First-principles data

crystal & space group & case & functional & volume [Å^3/atom] & observed \\
\hline
Na2PtIBr5 & P1 & - & rVV10 & 29 & - \\
Ca2SSe & R-3m & +1.5% biaxial strain in the (0001) plane & DFT-PBEsol & 24 & - \\
MgB2SeS3 & Cm & - & optPBE-vdW & 18 & - \\
MnAgZnIn & P4mm & - & DFT-r2SCAN & 17 & - \\
NaCd2GaSeS3 & Cm & - & DFT-PBEsol & 25 & - \\
iron disilicide & P4/mmm & - & DFT-HSE06 & 12 & volume 12.47 Å³/atom (diffraction) \\
Zr-Ag-Au compound ZrAgAu4 & F-43m & - & DFT (LDA) & 18 & - \\
Ag3CuCl4 (silver copper chloride) & I-42m & - & DFT-HSE06 & 26 & - \\
Al3P2As & I-4m2 & +0.5% biaxial strain in the (110) plane & PET-OMat-S (machine-learned potential) & 22 & - \\
PdAu3 & Fmmm & - & PET-MAD-S 1.6 (machine-learned potential) & 17 & - \\
Zn4SSe2Te & Pmm2 & - & DFT-r2SCAN & 23 & - \\
Sr4O3 & P-43m & - & DFT-PBEsol & 26 & - \\